Computed values

Ga5B3N7As [P3m1] / DFT-HSE06 / calculated band gap 0.00 eV
Ba2ZnS3 [Pnma], biaxial ε∥ = +1.6%, (001) plane / DFT-HSE06 / calculated band gap 2.91 eV [experiment: unstrained Ba2ZnS3 (Pnma): band gap = 3.18 eV (powder, optical absorption spectrum)]
PdIn2Br4Cl2 [I4/mmm], -1.5% uniaxial strain along [001], other dimensions held / DFT-HSE06 / calculated band gap 0.78 eV
Pd5Bi [Cmme] / mBEEF / calculated band gap 0.00 eV
Pd3IrGe4 [C2/m], lattice fixed to that of Co3IrGe4 / HSE12s / calculated band gap 0.00 eV
Ag8In3Sn [R3m], lattice fixed to that of Cu8In3Sn / HSE03 / calculated band gap 0.00 eV
Cs2FeSe2O6 [R-3m] / DFT (LDA) / calculated band gap 0.00 eV
C14H8S6 [P21/c], at 3 GPa / vdW-DF-cx / calculated band gap 0.75 eV
BaSr4Sc [Amm2] / DFT-HSE06 / calculated band gap 0.00 eV
K2H4FeS2O10 [P-1] / DFT-HSE06 / calculated band gap 4.30 eV
CsAgAu2Se2 [P-1] / DFT-r2SCAN / calculated band gap 1.85 eV
ordered Sc3As2Te0.5S0.5 [C2/m], +2% strain along [001], no Poisson relaxation / DFT-HSE06 / calculated band gap 0.00 eV
Ba2SrAlO [P4/mmm], on the lattice of Ba2SrInO / DFT-HSE06 / calculated band gap 0.00 eV
Al2Si4Se11 [P-1] / r2SCAN+D3(BJ) / calculated band gap 1.90 eV
PtAg [Pmmn] / HSEsol / calculated band gap 0.00 eV
BaIrPb [P4/nmm], at p = 2 GPa / DFT-PBEsol / calculated band gap 0.00 eV
L12 PdCu3, uniaxial strain ∥ [111]: -3% / vdW-DF2 / calculated band gap 0.00 eV [experiment: unstrained PdCu3 (Fm-3m): band gap = 0 eV (a metal, no gap)]
wurtzite beryllium oxide, shear strain of +5.4% between the [11-20] and [1-100] directions / DSH / calculated band gap 11.33 eV [experiment: unstrained BeO (wurtzite, P63mc): band gap = 10.6 eV]
In4Cd3 [R-3m] / MS1 / calculated band gap 0.00 eV
ZnMoO3 [R3c] / r2SCAN-L / calculated band gap 0.00 eV
B20 PtAl [P2_13] / sX-LDA / calculated band gap 0.00 eV [experiment: band gap = 0 eV (cubic chiral B20 (FeSi type), metallic, no gap)]
Mn5Ga [Cmmm] / PBEsol+DMFT / calculated band gap 0.00 eV
Ba2SrI6 [P-62m], +1.6% uniaxial strain along [11-20] / DFT-r2SCAN / calculated band gap 3.27 eV
GeSnC [Imma] / BEEF-vdW / calculated band gap 0.00 eV